MgZn2O3 (P-3m1), (10-10) surface, 5.2 Å film by DFT-HSE06 => average nearest-neighbor distance 1.870 Å, vertical distance between the film's topmost and bottommost nuclei 4.095 Å, minimum distance between any two atoms 1.846 Å
ordered Ge0.5Si0.5O2 (Cmmm), substitutional S on the O site (next to 2 Ge and 1 Si), site fraction 1/32 by DFT-r2SCAN => substitution energy 6.6 eV
Hg4Au3AgS4 (P-1) by DFT-PBEsol => atomic volume 24 A^3/atom
Sn4AgMgBa4 (Cm) by DFT-r2SCAN => near-Fermi-level density of states (DOS, window half-width ≈ 0.4 eV) 0.432 states/eV per atom
Mg4La2PtCu (Amm2) by DFT (LDA) => formation energy from the elements -0.4 eV/atom
NbVCo2Ge2 (Pm), neutral V-on-Nb antisite (site 4 of 4), 48-atom cell, from the pure elements by N12 (remark: doubtful: it includes the strain energy of another functional's geometry) => formation energy E_f 0.5 eV
ZnW2Ti3 (P4/mmm) by DFT-PBEsol (remark: without LO-TO splitting) => highest optical phonon frequency at Γ 282 1/cm
MoSi3C4 (Pmm2), substitutional Ga on the Si site (site 2 of 2), 8.33% Ga-doped by r²SCAN+SOC => near-Fermi-level density of states (DOS, window half-width ≈ 0.4 eV) 0.305 states/eV per atom
Cd2Ge2PBiAs2 (C2) by DFT-r2SCAN (remark: doubtful: it includes the strain energy of another functional's geometry) => E_mix (ref. Cd2Ge2PAs3 and Cd2Ge2PBi3, both C2) 16.26 meV atom⁻¹
Hf4ZrS9Se (P3m1), neutral Hf interstitial, 60-atom cell, from the pure elements by DFT-PBEsol (remark: doubtful: it includes the strain energy of another functional's geometry) => formation energy E_f -1.5 eV
YCuS2 (P3m1), (11-20) surface, 3.9 Å film by MS1 => IP 4.8 eV
CrCoO4(110) surface (Cmcm), 4.5 Å thick film by r²SCAN+rVV10 => IP 7.3 eV
CdPd(110) surface (P4/mmm), 10.6 Å thick film by DFT (LDA) (remark: doubtful: it includes the strain energy of another functional's geometry) => surface energy per unit area 1.5 J m⁻²
Al2PtBa2(11-20) surface (R-3m), 4.3 Å thick film by DFT (LDA) => near-Fermi-level density of states (DOS, window half-width ≈ 0.2 eV) 1.209 states/eV per atom
Ni2Pd2Pt4FeMn11 (I4mm) by DFT-PBEsol (remark: doubtful) => calculated band-gap energy 0.0 eV
ScKRbSbTe4 (P2/m) by DFT-r2SCAN => atomic volume 35 A^3/atom
HgAgSI (P212121) by PET-OMat-S (machine-learned potential) => atomic volume 32 A^3/atom [experiment: HgAgSI (Pmma): volume 29.06 Å³/atom (diffraction)]
LuInI6 (C2) by mBEEF => directionally averaged hole effective mass (harmonic mean) 1.281 mₑ
Cu2RhSc3 (P-3m1) by DFT-HSE06 => near-Fermi-level density of states (DOS, window half-width ≈ 0.4 eV) 0.526 states/eV per atom
Zn4RuSc2(100) surface (P4/nmm), 6.7 Å thick film by HISS => calculated band-gap energy 0.0 eV
InAgKCl6 (C2) by DFT-r2SCAN => near-Fermi-level density of states (DOS, window half-width ≈ 0.2 eV) 0.603 states/eV per atom
Cd3AsCl2Br (Pm), neutral interstitial Cl, vs. pure elements, 28 atoms/cell by DFT-r2SCAN => formation energy E_f -0.7 eV
PtNiAgO4 (Imma), neutral Ag vacancy, vs. pure elements, 28 atoms/cell by DFT-PBEsol => formation energy E_f 0.4 eV
ScNbRuRh (F-43m), neutral Ru vacancy, 32-atom cell by DFT-PBEsol => near-Fermi-level density of states (DOS, window half-width ≈ 0.4 eV) 0.783 states/eV per atom
Sn3TaSSe7 (Pm), substitutional Bi on the Se site (site 7 of 7), 7.14% Bi-doped by rVV10 => near-Fermi-level density of states (DOS, window half-width ≈ 0.4 eV) 0.278 states/eV per atom
InAl5Mn2Ba2 (I4/mmm) by DFT-PBEsol => compression modulus 71 GPa
ordered YIn0.2Al0.8 (P4/mmm) by DFT-PBEsol => near-Fermi-level density of states (DOS, window half-width ≈ 0.2 eV) 0.351 states/eV per atom, GH 32.61 GPa, E_VRH 84.30 GPa, elastic constant C11 84.02 GPa, elastic constant C12 58.51 GPa, elastic constant C13 61.49 GPa
TiMo3, (010) film, about 9 Å thick ({110} on the underlying cubic axes), with Al for the outermost Ti by HSE12s+SOC => calculated band-gap energy 0.0 eV
AlGa3PAs3 (Pmm2) by DFT-HSE06 => calculated largest energy gap near the Fermi level 1.861 eV, calculated HOMO-LUMO energy gap ΔEHL 1.861 eV
MnRbI3 (P-1), neutral I vacancy (2-fold site), 30-atom supercell by DD-RSH-CAM => calculated HOMO-LUMO energy gap ΔEHL 3.103 eV, total spin moment ms of the cell 1 μ_B, largest atomic spin magnetic moment 4.822 μ_B
Zn2Ba(110) surface (Imma), 10.5 Å thick film by DFT-r2SCAN => near-Fermi-level density of states (DOS, window half-width ≈ 0.2 eV) 0.605 states/eV per atom
MoKRbCl4Br2 (C2) by DFT-HSE06 => formation energy from the elements -1.5 eV/atom